CaCu4P2 [R-3m], +0.5% biaxial strain in the (0001) plane
functional: r2SCAN+D3(BJ)-ATM
cell volume per atom: 14.6 Å^3/atom

As2Se3 [P-3m1], +2.4% biaxial strain in the (0001) plane
functional: SevenNet-l3i5+D3(BJ) (machine-learned potential)
cell volume per atom: 23.7 Å^3/atom
observed: unstrained As2Se3 (P21/c): volume = 25.62 Å³/atom (diffraction)

cubic ScNbRu₄ [F4̄3m]
functional: vdW-DF-cx
cell volume per atom: 15.5 Å^3/atom

orthorhombic Zn₇Se₆Te [Imm2]
functional: PBEsol
cell volume per atom: 23.1 Å^3/atom

orthorhombic Pd₃Pt₃Cu₂ [Immm]
functional: PET-OMat-S (machine-learned potential)
cell volume per atom: 14.5 Å^3/atom

trigonal Sc₂MnNi₂Sn [P3̄m1]
functional: PBEsol
cell volume per atom: 15.5 Å^3/atom

monoclinic Ge₂Sn₂S₃Se [Pm]
functional: PBEsol
cell volume per atom: 22.1 Å^3/atom

Zr2VAuN [P4/mmm]
functional: AM05
cell volume per atom: 15.4 Å^3/atom